Simulation summary

| crystal | space group | case | theory | remark | calculated smallest direct band-gap energy E_g,dir [eV] | experimental value |
|---|---|---|---|---|---|---|
| tetragonal PbTiO₃ | - | - | vdW-DF2 | it relaxed far from the starting structure | 2.89 | - |
| monoclinic As₂Te₃ | - | - | GGA-PBE | - | 0.55 | band gap 1.0 eV (298 K) |
| CsCl-type CsBr | Pm-3m | on the r2SCAN+rVV10 structure | G₀W₀@r²SCAN | - | 7.42 | band gap 7.3 eV |
| rhombohedral KIO₃ | - | - | RPBE | it relaxed far from the starting structure | 3.25 | KIO3 (P1): optical gap 4.02 eV (single crystal, 298 K, optical absorption edge) |
| beta-Ag₂MoO₄ | - | r2SCAN-optimized structure | r²SCANh | - | 3.30 | optical gap 3.38 eV (the highest of five samples, the lowest being 3.30 eV, at an unstated temperature, by diffuse reflectance, on a powder) |
| BaV₂O₅(SeO₃) | Pnma, orthorhombic | - | HSEsol | - | 3.39 | band gap 2.13 eV (powder, UV-vis diffuse reflectance) |
| CsGdZnTe₃ | Cmcm, orthorhombic | lattice parameters and atomic positions from r2SCAN+rVV10 | HSE | - | 2.15 | band gap 2.12 eV (orthorhombic, approximate) |
| stannite-type Cu₂CdSnSe₄ | - | r2SCAN-optimized structure | HSE | - | 0.61 | band gap 0.96 eV (tetragonal) |
| Ca3Cr2Si3O12 | Ia-3d | - | HSEsol | - | 5.34 | - |
| RbBiGeS4 | P21/c | on the r2SCAN+rVV10 structure | G₀W₀@r²SCAN, plus r²SCAN's shift by spin-orbit coupling | - | 2.70 | - |
| marcasite-type OsSb₂ | - | r2SCAN-optimized structure | G₀W₀@r²SCAN, plus r²SCAN's shift by spin-orbit coupling | - | 1.05 | - |
| Cd3As2 | I41/acd | - | r²SCAN0 | - | 0.86 | optical gap 0.2 eV (5 K, infrared reflectivity) |
| SbTeI | C2/m, monoclinic | lattice parameters and atomic positions from r2SCAN+rVV10 | HSE06 with spin-orbit coupling | - | 1.38 | - |
| K₂SiO₃ | P2₁/c, monoclinic | - | r²SCAN | - | 4.55 | - |
| AgAlTe2 | I-42d | - | HSEsol | - | 2.09 | band gap 2.27 eV (300 K, room-temperature measurement quoted from Tell et al.) |
| In(OH)₃ | R3̄, rhombohedral | r2SCAN-optimized structure | GLLB-SC | - | 5.49 | In(OH)3 (cubic, Im-3): band gap 4.99 eV (powder, UV-vis diffuse reflectance) |